With r2SCAN+rVV10, we obtain for Ga7Se10 (R32) an incompressibility of 29 GPa.
With r2SCAN, we obtain for ErCuW2O8 (P2/c) an incompressibility of 109 GPa.
With r2SCAN, we obtain for Bi2O2(SO4) (No. 15) an incompressibility of 92 GPa.
Calculations on YNbO4 (P2/c) with r2SCAN yield an incompressibility of 162 GPa.
Calculations on Hf3N4 (C2/m) with PBEsol yield an incompressibility of 207 GPa. Experiment gives Hf3N4 (I-43d) a bulk modulus of 227 GPa (powder, compression measurements).
Calculations on CdTe2 (No. 58) with r2SCAN+rVV10 yield an incompressibility of 45 GPa.
With r2SCAN, we obtain for Ni3In2Bi (P6/mmm) an incompressibility of 104 GPa.
With r2SCAN, we obtain for Ag2BiCuAl4O12 (No. 71) an incompressibility of 219 GPa.
With r2SCAN, we obtain for FeSi22O44(PO4) (No. 1) an incompressibility of 38 GPa.
With r2SCAN, we obtain for MoPt3 (No. 139) an incompressibility of 286 GPa.
Calculations on Li5Au6Al (No. 10) with r2SCAN yield an incompressibility of 74 GPa.
Calculations on NaTaB3 (No. 166) with r2SCAN yield an incompressibility of 105 GPa.
Calculations on TaNbS (P4/nmm) with r2SCAN yield an incompressibility of 74 GPa.
With r2SCAN, we obtain for Zr6Pd16Si7 (No. 225) an incompressibility of 180 GPa.
Calculations on Zn5OS4 (No. 82) with r2SCAN yield an incompressibility of 87 GPa.
With r2SCAN+U, we obtain for TlCa5Co2(SeO3)8 (No. 5) an incompressibility of 51 GPa.
Calculations on Sc2CoIn8 (P4/mmm) with r2SCAN yield an incompressibility of 74 GPa.
Calculations on YSc2In3Se6 (P63/mcm) with r2SCAN+rVV10 yield an incompressibility of 46 GPa.
With r2SCAN+rVV10, we obtain for DyAl2Si2 (P-3m1) an incompressibility of 87 GPa.
With r2SCAN, we obtain for Pd2AgHg (No. 38) an incompressibility of 134 GPa.
With r2SCAN, we obtain for Nd8Al3N6 (No. 164) an incompressibility of 108 GPa.
Calculations on Ta5Os8Ir27 (P-6m2) with r2SCAN yield an incompressibility of 367 GPa.
Calculations on La3BiS3 (No. 198) with r2SCAN+rVV10 yield an incompressibility of 60 GPa.
Calculations on BaPtSb (I41md) with r2SCAN yield an incompressibility of 68 GPa.
With r2SCAN, we obtain for Li2Ba2(O2)3 (P-1) an incompressibility of 65 GPa.
With r2SCAN+U, we obtain for Sc3MoO6 (No. 206) an incompressibility of 187 GPa.
With r2SCAN, we obtain for V4Rh16Zn19Ge (No. 6) an incompressibility of 176 GPa.
Calculations on BaSc8As2Se8 (P2/m) with r2SCAN yield an incompressibility of 64 GPa.
With r2SCAN, we obtain for Bi4MgO9 (P2/c) an incompressibility of 91 GPa.
Calculations on Cu2CdGeSe2S2 (C2) with r2SCAN yield an incompressibility of 70 GPa.
Calculations on Zn4InAlAs2Se4 (No. 5) with r2SCAN yield an incompressibility of 63 GPa.
Calculations on Nd2NiIn (No. 63) with PBEsol yield an incompressibility of 54 GPa.